First-principles data

* AuRhIn2 [No. 123], fixed IrRhIn2 cell: r2SCAN meta-GGA mean distance to the nearest neighbour 2.784 Å, mean distance from the Au site to its 8 nearest neighbours 2.784 Å
* WCl6 [No. 148], under an applied pressure of 2 GPa: r2SCAN+D3(BJ) volume 23.0 Å³ per atom [expt.: WCl6 (R-3) at ambient pressure: volume 25.50 Å³/atom (diffraction)]
* BiGaS3 [P21/m]: r2SCAN meta-GGA density 4.688 g/cm³, mean distance to the nearest neighbour 2.382 Å, lattice constant a 5.610 Å, lattice constant b 3.897 Å, lattice constant c 12.31 Å, β of the conventional cell 99.42 °
* Te2Se [P63mc], +1% uniaxial strain along [1-100]: rVV10 volume 31.5 Å³ per atom
* Ni2Bi [Fd-3m]: SevenNet-0 (machine-learned potential) (remark: without LO-TO splitting) highest zone-center phonon frequency 211 cm⁻¹
* ordered Zn2PI0.5Br0.5 [No. 82]: DFT (PBEsol) (remark: without LO-TO splitting) highest zone-center phonon frequency 407 cm⁻¹
* AuCu4In3 [Pmm2]: DFT (PBEsol) density of states within about 0.4 eV of the Fermi level 0.399 states/eV per atom, highest zone-centre vibration of the computed cell 269.1 cm⁻¹
* AgHg2AlS4 [I-42m]: DFT (PBEsol) mean electron effective mass 0.09 electron masses
* Ta2VMo3 [No. 123]: r2SCAN meta-GGA resistivity times mean free path, ρλ (along c) 7.610 10⁻¹⁶ Ω m²
* Sc2BiAsO6 [No. 160]: HSE06+BSE binding energy of the lowest direct exciton 0.507 eV, energy of the lowest bright exciton 4.716 eV, refractive index at 589 nm with excitons 2.193
* W3TiRh2 [No. 42]: HSE06 hybrid DFT volume 15.5 Å³ per atom
* Rb4STe [R-3m]: r2SCAN meta-GGA formation energy -1.20 eV per atom
* InGa3P4 [P3m1], -3.6% biaxial strain in the (10-10) plane: HSE06 hybrid DFT calculated smallest direct gap 1.232 eV, energy relative to the unstrained cell 32.65 meV/atom, mean in-plane stress, positive in tension -6.944 GPa
* OsAs4 [C2221]: HSE06 hybrid DFT calculated band gap 1.05 eV
* Pt5GaP [P4/mmm]: DFT (PBEsol) density of states within about 0.2 eV of the Fermi level 0.152 states/eV per atom
* Ba2In2O5 [P4/mmm]: DFT (PBEsol) (remark: doubtful: the gap is so narrow that the bands may be inverted) mean electron effective mass 0.17 electron masses